Ca4Au2AsP [P2/m, No. 10] by HSE06 -> calculated E_gap 0.58 eV
Pt3PdSi2 [Cm, No. 8] by PET-OMat-S (machine-learned potential) (remark: doubtful) -> ΔHf -0.70 eV atom⁻¹
SbInF6 [R-3, No. 148] by PET-OMat-S (machine-learned potential) -> elastic tensor component C44 19.37 GPa, isotropic Poisson ratio (VRH) 0.153, longitudinal wave velocity of the polycrystalline aggregate 2.874 km/s, aggregate shear-wave velocity VS 1.839 km/s, θD from elastic constants 227.9 K
LaAu2Pt3 [Cmmm] by r2SCAN+SOC -> ΔHf -0.68 eV atom⁻¹
SnI2 [P3m1, No. 156], applied [0001]–[1-100] shear of +3.38% by LDA -> calculated Eg^dir 1.600 eV [lab value: SnI2 (layered 2H-PbI2 type (1T) monolayer, P-3m1): band gap 2.9 eV (monolayer, film, scanning tunnelling spectroscopy)]
NiAuAgIn2 [P3m1, No. 156] by PBEsol -> average volume per atom 18.6 Å³ per atom
NbWTiC3 [Cm, No. 8] by PBEsol (remark: doubtful) -> ρ(300 K) 140.2 micro-ohm cm
monoclinic AlNbO4 [C2/m] by HSE06 -> calculated Eg^dir 5.367 eV
Fe2Zn2OSe3 [C222, No. 21] by PBEsol -> ΔHf -0.43 eV atom⁻¹
moncheite (PtTe2) by PBEsol -> bulk modulus B0 65 GPa
Ni7Al [I4/mmm], +0.75% biaxial strain in the (100) plane by r²SCAN -> average volume per atom 10.8 Å³ per atom
K2AcLaSe4 [P2/m, No. 10] by r²SCAN -> ΔHf -2.10 eV atom⁻¹